Computed values

Na₂MgSnBr₆ (R3) by r2SCAN+rVV10 → volume 29.1 Å³/atom
C₂₁H₂₁NO (P1) by r2SCAN+rVV10 → volume 8.8 Å³/atom; vs experiment: volume = 9.64 Å³/atom (293 K, diffraction)
Nb₄WMo (Cmmm) by DFT-r2SCAN → volume 17.2 Å³/atom
CaIn2 (Imma) by DFT-r2SCAN → volume 27.3 Å³/atom
NH₄VBP₂O₈(OH) (P2₁/c) by r2SCAN+U → volume 9.8 Å³/atom
C₁₄H₁₀Cl₂Fe₂O₄Si (C2/c) by r2SCAN+rVV10 → volume 12.0 Å³/atom
NiNb₂O₆ (P321) by r2SCAN+U → volume 11.0 Å³/atom; vs experiment: NiNb2O6 (Pbcn): volume = 11.16 Å³/atom (diffraction)
Pd2MnIn (P4/mmm) by DFT-r2SCAN → volume 16.3 Å³/atom
MgHg (Pm-3m) by DFT-r2SCAN → volume 20.5 Å³/atom; vs experiment: volume = 20.35 Å³/atom (diffraction)
SrCuF₅ (C2/c) by DFT-r2SCAN → volume 15.3 Å³/atom
AlB2-type LuB₂ by DFT-r2SCAN → volume 11.1 Å³/atom; vs experiment: volume = 11.26 Å³/atom (diffraction)
LiCe₂Ag₃S₆ (C2/m) by DFT-r2SCAN → volume 21.0 Å³/atom
C₁₀H₆N₈ (P2₁/c) by r2SCAN+rVV10 → volume 10.0 Å³/atom; vs experiment: volume = 10.29 Å³/atom (150 K, diffraction)
HfCo2Si2 (I4/mmm) by DFT-r2SCAN → volume 13.1 Å³/atom
RbTiP2O7 (P21/c) by r2SCAN+U → volume 14.2 Å³/atom
Ca₃Mg₄Pd₄ (Immm) by DFT-r2SCAN → volume 21.7 Å³/atom
NiPd₄Al₅ (P4/mmm) by DFT-r2SCAN → volume 13.7 Å³/atom
Ni₂Pt₃ (P-1) by DFT-r2SCAN → volume 13.7 Å³/atom
Mg6ZnIn12 (R-3) by DFT-r2SCAN → volume 23.9 Å³/atom
C13H11CdNO7 (P-1) by r2SCAN+rVV10 → volume 9.3 Å³/atom
Y₂Pd₂Cu₃ (C2/m) by DFT-r2SCAN → volume 17.5 Å³/atom
Pd₆Sb₂P (P-62m) by DFT-r2SCAN → volume 16.6 Å³/atom
Rb₃AuSn₄ (Pmmn) by DFT-r2SCAN → volume 39.8 Å³/atom
Co₂ZnGa (P4/mmm) by DFT-r2SCAN → volume 11.8 Å³/atom
Y₈InSb₃Te₄ (R-3m) by r2SCAN+rVV10 → volume 29.5 Å³/atom
La₂CuSbS₆ (P2₁/c) by DFT-r2SCAN → volume 22.1 Å³/atom
CsBaAs₃ (C2/m) by r2SCAN+rVV10 → volume 34.8 Å³/atom
FrBH₄ (F-43m) by DFT-r2SCAN → volume 17.6 Å³/atom
BaIr₂Ge₂ (Fddd) by DFT-r2SCAN → volume 21.7 Å³/atom
La₄N (Pm-3m) by r2SCAN+rVV10 → volume 28.5 Å³/atom
Cd₂Si(P₂O₇)₂ (C2/c) by DFT-r2SCAN → volume 13.0 Å³/atom
CaLaPdGa (Amm2) by DFT-r2SCAN → volume 25.9 Å³/atom